Simulation summary

compound, space group, case, lab value, method, volume [Å³/atom]
BaRu2O8, C2/m, -, -, r2SCAN, 16
ZrTa2C3, C2/m, -, -, r2SCAN, 12
CuIn31Te16S32, Cm, nonmagnetic calculation, -, r2SCAN+rVV10, 31
K4UO5, P-1, -, -, r2SCAN, 18
Ni3In2O8, C2/m, -, -, r2SCAN, 11
InTeS, P21/c, -, -, r2SCAN+rVV10, 28
Hg4TeSeS2, I-4, -, -, r2SCAN+rVV10, 29
Hf3Ti2Al3, P63/mcm, -, -, r2SCAN, 19
Ca8Mo15O29(TeO3), P1, -, -, r2SCAN+U, 14
MgIn2S4, Fd-3m, -, volume 21.80 Å³/atom (diffraction), r2SCAN+rVV10, 22
GeSb2Te4, R3m, -, -, HSE06+D3, 30
NiGeAs, Pmn21, -, -, r2SCAN, 16
ZrTeSe, P21/m, -, -, r2SCAN+rVV10, 29
La2PdCu3, Fmmm, -, -, r2SCAN, 21
Zr6PdBi2, P-62m, -, -, r2SCAN, 23
MgHgTe2, I-42d, -, -, HSE06+D3, 33